Simulation summary

Au3CuSn4 (P2/m) (-3% uniaxial strain along [001], other dimensions held) was studied in GGA-PBEsol, where its density of states N(E) averaged over approximately E_F ± 0.2 eV equals 0.318 states/eV per atom, its strain-induced change in total energy equals 7.715 meV per atom and its uniaxial stress (+ tensile, − compressive) equals -3.909 GPa.
Within GGA-PBEsol, Pd3Co3Fe2 (R-3m) (same cell size and shape as Fe2Co3Ni3) is found to have a density of states N(E) averaged over approximately E_F ± 0.2 eV of 0.993 states/eV per atom, a spin polarisation near the Fermi level of -55.54 % and a largest atomic spin magnetic moment of 2.637 μ_B.
Within r²SCAN, ReSSe (P-6m2) is found to have a density of states N(E) averaged over approximately E_F ± 0.2 eV of 0.808 states/eV per atom.
Within PBE+D3(BJ), Hf2S3Te (P3m1) is found to have a density of states N(E) averaged over approximately E_F ± 0.2 eV of 0.408 states/eV per atom.
Within GGA-PBEsol, CuNi2Ru (R3m) (same cell size and shape as CoNi2Cu) is found to have a density of states N(E) averaged over approximately E_F ± 0.2 eV of 1.240 states/eV per atom, an average Fermi velocity of 2.610 10⁵ m/s, a spin polarisation near the Fermi level of -6.64 %, a largest atomic spin magnetic moment of 0.137 μ_B, an intraband plasma frequency ω_p (isotropic average) of 5.764 eV and an ab-plane unscreened plasma frequency of 6.590 eV.
L12 Zn3Ti (Pm-3m) (same cell size and shape as VZn3) was studied in GGA-PBE, where its density of states N(E) averaged over approximately E_F ± 0.2 eV equals 0.754 states/eV per atom, its average Fermi velocity equals 3.692 10⁵ m/s and its largest atomic spin magnetic moment equals 0.000 μ_B.
A sheet of HfNbS4 was studied in GGA-PBE, where its density of states N(E) averaged over approximately E_F ± 0.2 eV equals 0.410 states/eV per atom.
Within r²SCAN, Sn2Ag3Ni3 (Amm2) is found to have a density of states N(E) averaged over approximately E_F ± 0.2 eV of 0.524 states/eV per atom.
AgBePt2 (Fm-3m) was studied in GGA-PBEsol (remark: doubtful), where its density of states N(E) averaged over approximately E_F ± 0.2 eV equals 0.181 states/eV per atom.
Zr2Ti3N5 (I4/mmm) (-1.5% biaxial strain in the (001) plane) was studied in GGA-PBEsol, where its density of states N(E) averaged over approximately E_F ± 0.2 eV equals 0.389 states/eV per atom, its strain-induced change in total energy equals 10.29 meV per atom and its average in-plane stress (tensile positive) equals -11.06 GPa.
In the lab, FePt (P4/mmm) shows an ordered moment of 2.8 μB (for Fe, by neutron diffraction, on a bulk sample). L10 FePt (P4/mmm) was studied in GGA-PBEsol, where its density of states N(E) averaged over approximately E_F ± 0.2 eV equals 0.644 states/eV per atom, its average Fermi velocity equals 5.069 10⁵ m/s, its spin polarisation near the Fermi level equals -35.52 % and its largest atomic spin magnetic moment equals 2.851 μ_B.
ReWPb2O6 (Fm-3m) was studied in GGA-PBE, where its density of states N(E) averaged over approximately E_F ± 0.2 eV equals 0.384 states/eV per atom, its spin polarisation near the Fermi level equals -16.84 % and its largest atomic spin magnetic moment equals 0.873 μ_B.
Ba2CuTlO5 (P4/mmm) was studied in AM05+U (remark: doubtful), where its density of states N(E) averaged over approximately E_F ± 0.2 eV equals 0.628 states/eV per atom.
Within rSCAN, Ga2Nb3 (P4/mbm) is found to have a density of states N(E) averaged over approximately E_F ± 0.2 eV of 0.387 states/eV per atom.
Within LDA (VWN), L1₁-ordered CuPt (ε_[0001] = -1%, uniaxial) is found to have a density of states N(E) averaged over approximately E_F ± 0.2 eV of 0.451 states/eV per atom and an average Fermi velocity of 7.100 10⁵ m/s.
Within r²SCAN, TaTiSi4 (Amm2) is found to have a density of states N(E) averaged over approximately E_F ± 0.2 eV of 0.389 states/eV per atom.
Within r2SCAN+rVV10, Y2RuAlO6 (Fm-3m) (at 20 GPa) is found to have a density of states N(E) averaged over approximately E_F ± 0.2 eV of 0.347 states/eV per atom.
TiHf3N4 (Pm-3m) (ε_[111] = +1.2%, uniaxial) was studied in GGA-PBEsol, where its density of states N(E) averaged over approximately E_F ± 0.2 eV equals 0.364 states/eV per atom, its strain-induced change in total energy equals 1.570 meV per atom and its uniaxial stress (+ tensile, − compressive) equals 4.056 GPa.
SnP (P-3m1) was studied in r²SCAN, where its density of states N(E) averaged over approximately E_F ± 0.2 eV equals 0.177 states/eV per atom and its average Fermi velocity equals 4.919 10⁵ m/s.
Ga2CO (P3m1) was studied in r²SCAN, where its density of states N(E) averaged over approximately E_F ± 0.2 eV equals 0.104 states/eV per atom.
HfTi3Si4 (Pmmm) (+1.5% biaxial strain in the (010) plane) was studied in GGA-PBEsol (remark: doubtful: the k-mesh, or the interpolation on it, may be too coarse), where its density of states N(E) averaged over approximately E_F ± 0.2 eV equals 0.558 states/eV per atom.
Within rev-vdW-DF2, Ti2S3Se (P3m1) (-1.5% biaxial strain in the (0001) plane) is found to have a density of states N(E) averaged over approximately E_F ± 0.2 eV of 0.232 states/eV per atom, a strain-induced change in total energy of 4.439 meV per atom and an average in-plane stress (tensile positive) of -2.347 GPa.
Within GGA-PBEsol, Zr2NbO6 (I4/mmm) (+3.6% biaxial strain parallel to (110), zero out-of-plane strain) is found to have a density of states N(E) averaged over approximately E_F ± 0.2 eV of 0.564 states/eV per atom, a strain-induced change in total energy of 51.27 meV per atom and an average in-plane stress (tensile positive) of 20.16 GPa.
Measurements on FeSrO3 (Pm-3m) find an ordered moment of 2.7 μB (cubic perovskite, for Fe, 77 K, stoichiometric, helical order). perovskite FeSrO3 was studied in GGA-PBEsol, where its density of states N(E) averaged over approximately E_F ± 0.2 eV equals 0.230 states/eV per atom, its spin polarisation near the Fermi level equals -29.68 % and its largest atomic spin magnetic moment equals 2.720 μ_B.
fluorite-type PtGa2 (Fm-3m) (+1.6% biaxial strain in the (001) plane, other dimensions held) was studied in LDA, where its density of states N(E) averaged over approximately E_F ± 0.2 eV equals 0.406 states/eV per atom, its average Fermi velocity equals 10.04 10⁵ m/s, its strain-induced change in total energy equals 7.357 meV per atom and its average in-plane stress (tensile positive) equals 4.454 GPa.
Within GGA-PBE, Fe3Co3Ga2C (P4mm) (at 4.5 GPa) is found to have a density of states N(E) averaged over approximately E_F ± 0.2 eV of 0.673 states/eV per atom, a spin polarisation near the Fermi level of -64.86 % and a largest atomic spin magnetic moment of 2.254 μ_B.
Within r²SCAN, Al (Fm-3m) (ε_[111] = -2%, uniaxial) is found to have a density of states N(E) averaged over approximately E_F ± 0.2 eV of 0.358 states/eV per atom and an average Fermi velocity of 15.29 10⁵ m/s.
NbTi (Cmmm) (under biaxial strain of +3% in the (010) plane) was studied in LDA, where its density of states N(E) averaged over approximately E_F ± 0.2 eV equals 1.860 states/eV per atom and its average Fermi velocity equals 3.402 10⁵ m/s.
Zr3TaC4 (P-6m2) was studied in WC (remark: doubtful), where its density of states N(E) averaged over approximately E_F ± 0.2 eV equals 0.238 states/eV per atom.
Within r²SCAN, TaO (Pm-3m) is found to have a density of states N(E) averaged over approximately E_F ± 0.2 eV of 0.262 states/eV per atom, a polycrystalline shear modulus in the Voigt-Reuss-Hill approximation of 178.9 GPa, a polycrystalline Young's modulus (Hill) of 443.3 GPa, a C11 of 605.8 GPa, a C12 of 121.4 GPa and a C44 of 145.8 GPa.
Within GGA-PBEsol, GeGa2Te4 (I-4m2) (same cell size and shape as GeSc2Te4) is found to have a density of states N(E) averaged over approximately E_F ± 0.2 eV of 0.594 states/eV per atom.
CoRuGeSi (P4mm) was studied in rev-vdW-DF2, where its density of states N(E) averaged over approximately E_F ± 0.2 eV equals 0.708 states/eV per atom and its average Fermi velocity equals 2.348 10⁵ m/s.